| compound | space group | case | theory | remark | result | lab value |
|---|---|---|---|---|---|---|
| CdSe | P63/mmc | - | B1WC | doubtful | calculated E_g^dir 1.280 eV | CdSe (P63mc): band gap = 1.7 eV (bulk) |
| PtSi2 | Pnnm | - | r²SCAN-L | - | calculated energy gap 0.00 eV | - |
| InGa3P2As2 | R3m | - | GFN1-xTB (tight binding) | - | mean atomic volume 23.6 Å³ per atom | - |
| Ba3SrTaNbO9 | P3m1 | biaxial ε_∥ = +1%, (0001) plane | hybrid DFT (HSE06) | - | mean atomic volume 15.7 Å³ per atom | - |
| Ge6Se5Te | C2/m | - | DFT (r2SCAN) | - | unit-cell edge length a 13.30 Å; lattice parameter b 4.036 Å; lattice parameter c 11.55 Å; density 5.652 g/cc; nearest-neighbor distance averaged over all atoms 2.660 Å; conventional unit cell angle β 114.7 ° | - |
| LiHg2AlSe4 | I-4 | - | DFT (r2SCAN) | - | elastic stiffness constant C13 36.77 GPa; elastic stiffness constant C33 57.58 GPa; elastic stiffness constant C44 22.05 GPa; Poisson's ratio from the Hill-averaged bulk and shear moduli 0.332; polycrystalline longitudinal elastic wave velocity v_l 3.337 km/s; transverse elastic wave velocity in the polycrystal 1.675 km/s | - |
| TaSe2 | R-3m | - | optB88-vdW | - | calculated energy gap 0.00 eV | TaSe2 (phase not stated): band gap = 0 eV (a metal, no gap) |
| C20H20S2 | P-1 | - | HSE06+D3(BJ) | - | mean atomic volume 9.5 Å³ per atom | volume = 10.03 Å³/atom (300 K, diffraction) |